Lattice constant a, by material and method

### C14 HfMn2 (P63/mmc)
| source | value | notes |
|---|---|---|
| DFT (PBE) | 4.894 Å | calculated |
| vdW-DF-cx | 4.836 Å | calculated |
| DFT-LDA | 4.777 Å | calculated |
| lab | 5.007 Å | MgZn2 type (C14) |

### antifluorite K2ReCl6
| source | value | notes |
|---|---|---|
| DFT (PBEsol) | 9.748 Å | calculated |
| lab | 9.88 Å | K2PtCl6 type (J1_1) |
| lab | 9.843 Å | K2PtCl6 type |
| lab | 9.861 Å | K2PtCl6 type |
| lab | 9.795 Å | K2PtCl6 type, 120 K |

### pyrochlore Gd2Mo2O7
| source | value | notes |
|---|---|---|
| DFT (PBEsol) | 10.29 Å | calculated |
| lab | 10.348 Å | 300 K, neutron powder diffraction |
| lab | 10.366 Å | cubic pyrochlore, powder, 300 K, X-ray diffraction |

### U2Cr3Si (P63/mmc)
| source | value | notes |
|---|---|---|
| r2SCAN meta-GGA | 5.079 Å | calculated |
| lab | 5.125 Å | MgZn2 type |

### Sr3AlO4H (I4/mcm)
| source | value | notes |
|---|---|---|
| r2SCAN meta-GGA | 6.735 Å | calculated |
| lab | 6.756 Å | powder diffraction |

### YbOs2Si2 (I4/mmm)
| source | value | notes |
|---|---|---|
| r2SCAN meta-GGA | 4.181 Å | calculated |
| lab | 4.115 Å | - |

### SrAg2Si2 (I4/mmm)
| source | value | notes |
|---|---|---|
| DFT-LDA | 4.302 Å | calculated |
| r2SCAN meta-GGA | 4.39 Å | calculated |
| DFT (PBEsol) | 4.34 Å | calculated |
| lab | 4.38 Å | ThCr2Si2 type, X-ray diffraction |
| lab | 4.383 Å | X-ray powder diffraction |

### UGeTe (I4/mmm)
| source | value | notes |
|---|---|---|
| DFT (PBEsol) | 4.069 Å | calculated |
| lab | 4.11 Å | UGeTe type, X-ray powder diffraction |
| lab | 4.106 Å | diffraction |

### L21 DyAg2In
| source | value | notes |
|---|---|---|
| DFT (PBEsol) | 6.902 Å | calculated |
| lab | 6.91 Å | diffraction |
| lab | 6.87 Å | diffraction |

### MnGe (P213)
| source | value | notes |
|---|---|---|
| r2SCAN meta-GGA | 4.8 Å | calculated |
| DFT (PBE) | 4.759 Å | calculated |
| DFT (PBEsol) | 4.682 Å | calculated |
| lab | 4.795 Å | cubic B20, 300 K, synchrotron powder X-ray diffraction |
| lab | 4.795 Å | B20 (FeSi type), X-ray powder diffraction |
| lab | 4.797 Å | cubic B20 (FeSi type), single crystal X-ray diffraction |

### CdAs2 (I4122)
| source | value | notes |
|---|---|---|
| r2SCAN meta-GGA | 8.051 Å | calculated |
| DFT (PBEsol) | 7.957 Å | calculated |
| HSE06 hybrid DFT | 8.062 Å | calculated |
| lab | 7.95 Å | tetragonal |
| lab | 7.954 Å | tetragonal, 300 K |

### low cristobalite (SiO2)
| source | value | notes |
|---|---|---|
| DFT-LDA | 4.957 Å | calculated |
| DFT (PBEsol) | 5.031 Å | calculated |
| DFT (PBE) | 5.075 Å | calculated |
| lab | 4.97 Å | α-cristobalite, 298 K |

### CeAuSn (P63mc)
| source | value | notes |
|---|---|---|
| DFT (PBEsol) | 4.734 Å | calculated |
| DFT (PBE) | 4.8 Å | calculated |
| lab | 4.727 Å | diffraction |

### cubic Laves phase DyAl2
| source | value | notes |
|---|---|---|
| DFT (PBEsol) | 7.791 Å | calculated |
| DFT (PBE) | 7.851 Å | calculated |
| lab | 7.842 Å | powder XRD |
| lab | 7.83 Å | - |
| lab | 7.835 Å | MgCu2 type, X-ray diffraction |

### colquiriite-type LiCaVF6 (P-31c)
| source | value | notes |
|---|---|---|
| DFT (PBE) | 5.197 Å | calculated |
| PBE+U | 5.223 Å | calculated |
| lab | 5.131 Å | LiCaAlF6 type |

### 2H-YCuO2 (P63/mmc)
| source | value | notes |
|---|---|---|
| HSE06 hybrid DFT | 3.522 Å | calculated |
| r2SCAN meta-GGA | 3.532 Å | calculated |
| DFT (PBE) | 3.552 Å | calculated |
| lab | 3.522 Å | powder |